Simulation summary

According to BLYP, hexagonal Laves phase YOs$_{2}$ has a spin magnetic moment μ$_{S}$ on the osmium atom of 0.00 μB. At the BLYP level, orthorhombic perovskite NaOsO$_{3}$ shows a spin magnetic moment μ$_{S}$ on the osmium atom of 0.76 μB. Measurements on it find an ordered moment of 1 μB (for Os, by neutrons and x-rays).